Simulation summary

Task: estimate the a Pourbaix diagram (r²SCAN+rVV10, with tabulated energies of ions and oxides) result for Pb2CdCl2F4 [I4/mmm] (pH: 7).
Answer: ΔG_pbx (pH 7, 0.6 V) 0.18 eV atom⁻¹, fraction of non-O, non-H atoms dissolved or released as gas at pH 7 and 0.6 V 100 % and volume ratio of oxygen-containing solid products to the parent phase at pH 7 and 0.6 V 0.0